DFT results

Formula  Space group  Method  Mean atomic volume [Å³ per atom]  observed
ordered Pt2Al1.5In1.5  Cm  PET-OMat-S (machine-learned potential)  18  -
TaNb3Mo4  P2/m  DFT-HSE06  16  -
Ni2PtAgCu4  Pmm2  EAM (force field)  13  -
YAgTeS  Cmm2  PET-OMat-S (machine-learned potential)  26  -
YAsO4 (yttrium orthoarsenate)  P6222  MACE-MPA-0 (machine-learned potential)  24  YAsO4 (I41/amd): volume 12.40 Å³/atom (diffraction)
SrAgO2  P4/mmm  vdW-DF  16  -
Ta8Rh  I4/mmm  DFT-HSE06  17  -
Cs2ScAgF6  Fm-3m  DFT-HSE06  19  -
ZnCd2Hg2Se2Te3  Cm  DFT-HSE06  31  -
ordered Zr0.5Hf0.5O2  I41/a  DFT-r2SCAN  11  -
MnPt5Ni6  Cmmm  DFT-PBEsol  13  -
Ba2ScN4  I4/mmm  DFT-r2SCAN  18  -